When tetragonal Y₄HfNi₅ (P4/mmm) is calculated with r2SCAN, the V/N is 18 Å³ per atom.
We ran PBEsol on rhombohedral ordered CdSe₀.₈Te₀.₂ (R3m) and found that its V/N is 29 Å³ per atom.
We ran PET-OMat-S+D3(BJ) (machine-learned potential) on trigonal CsAlAsH (P3m1) (+0.8% (0001) biaxial strain) and found that its V/N is 25 Å³ per atom.
We ran SevenNet-l3i5 (machine-learned potential) on orthorhombic MoCo₅Pt₆ (Immm) (under 6 GPa) and found that its V/N is 13 Å³ per atom.
When orthorhombic USb₂ (Pnma) is calculated with r2SCAN, the V/N is 28 Å³ per atom. When USb2 (P4/nmm) is measured, the volume is 26.59 Å³/atom (diffraction).
When orthorhombic Ba₄Ga₃Ge (Pmm2) is calculated with PBEsol, the V/N is 33 Å³ per atom.
We ran r2SCAN on tetragonal Sr₃Ru₂Se₇ (I4/mmm) and found that its V/N is 25 Å³ per atom.
When monoclinic Rb₂Si₂Se₅ (C2/c) (-2.4% (001) biaxial strain) is calculated with PET-OMat-S (machine-learned potential), the V/N is 35 Å³ per atom.
We ran r2SCAN on orthorhombic BaCaTi₂O₆ (Amm2) and found that its V/N is 12 Å³ per atom.
We ran SCAN+rVV10 on orthorhombic C₁₄H₈ClNO₂ (P2₁2₁2₁) (under 4.5 GPa) (remark: doubtful: the cell isn't fully relaxed) and found that its V/N is 8 Å³ per atom. When C14H8ClNO2 (P212121) at ambient pressure is measured, the volume is 10.99 Å³/atom (294 K, diffraction).
When BaCd2P2 (P-3m1) is calculated with PBEsol, the V/N is 25 Å³ per atom.
We ran HSE06 on orthorhombic TaW₃Cu₂ (Cmmm) (uniaxial strain ε = -1.5% along [010]) and found that its V/N is 15 Å³ per atom.
We ran SevenNet-0+D3(BJ) (machine-learned potential) on monoclinic C₂H₂N₆O₄ (P2₁/c) (under 1.5 GPa) and found that its V/N is 10 Å³ per atom. In the lab, C2H2N6O4 (P21/c) at ambient pressure shows a volume of 11.47 Å³/atom (293 K, diffraction).
When GdNbO4 (C2/c) (-2% uniaxial strain along [010]) is calculated with PET-OMat-S (machine-learned potential), the V/N is 13 Å³ per atom.
We ran PBEsol on orthorhombic TiNb₄ (Fmmm) and found that its V/N is 17 Å³ per atom.
When rhombohedral ordered MoSe₁.₅Te₀.₅ (R3m) is calculated with r2SCAN+rVV10, the V/N is 22 Å³ per atom.
When Hf3VSe7Te (P3m1) is calculated with rev-vdW-DF2, the V/N is 24 Å³ per atom.
We ran PET-OMat-S (machine-learned potential) on hexagonal WNi₃ (P6₃/mmc) and found that its V/N is 12 Å³ per atom.
When tetragonal NaBiPb₂O₆ (P4mm) is calculated with MACE-MPA-0 (machine-learned potential), the V/N is 17 Å³ per atom.
We ran MACE-MPA-0 (machine-learned potential) on orthorhombic Mg₃HfTi₂Ag₆ (Cmmm) (remark: doubtful: it relaxed to a cell whose proportions differ from the given one's by over 8%) and found that its V/N is 18 Å³ per atom.
We ran MACE-MPA-0 (machine-learned potential) on tetragonal Tl₂CdGeS₄ (I-42m) and found that its V/N is 26 Å³ per atom.
When stannite-type Cu₂CdGeTe₄ is calculated with N12, the V/N is 28 Å³ per atom.
We ran r2SCAN on orthorhombic BeCu₂SiSe₄ (Amm2) and found that its V/N is 20 Å³ per atom.
We ran PET-OMat-S (machine-learned potential) on orthorhombic SiCoGe (Pnma) (uniaxial strain ε = +2% along [010]) and found that its V/N is 15 Å³ per atom.
When LaCoInGaBi (P-1) (Pmmm order) is calculated with PBEsol, the V/N is 23 Å³ per atom.
We ran SevenNet-l3i5 (machine-learned potential) on TiNbRh6In4 (Pmmm) and found that its V/N is 17 Å³ per atom.
When A15 Ta₃Au (Pm-3n) (-2% (111) biaxial strain) is calculated with EAM (force field), the V/N is 19 Å³ per atom. Measurements on unstrained Ta3Au (Pm-3n) find a volume of 17.78 Å³/atom (diffraction).
We ran OFR2 on hexagonal Ru₂B₃ (P6₃/mmc) (+2% (11-20) biaxial strain) and found that its V/N is 10 Å³ per atom. In experiments on unstrained Ru2B3 (P63/mmc), the volume is 9.36 Å³/atom (diffraction).
We ran HSE06 on orthorhombic CsPbBr₃ (Cmcm) (uniaxial strain ε = +1% along [100]) and found that its V/N is 40 Å³ per atom. In experiments on unstrained CsPbBr3 (Pnma), the volume is 39.83 Å³/atom (diffraction).
When triclinic Rb₂BaZn₂S₄ (P-1) (ordered, space group P-1, 50% unlike pairs) is calculated with PBEsol, the V/N is 27 Å³ per atom.
When full-Heusler MnFe₂Si is calculated with CHGNet 0.3.0 (machine-learned potential), the V/N is 11 Å³ per atom. In experiments on it, the volume is 10.92 Å³/atom (diffraction).
When tetragonal ordered PbS₀.₅Se₀.₅ (P4/nmm) is calculated with r2SCAN+rVV10, the V/N is 28 Å³ per atom.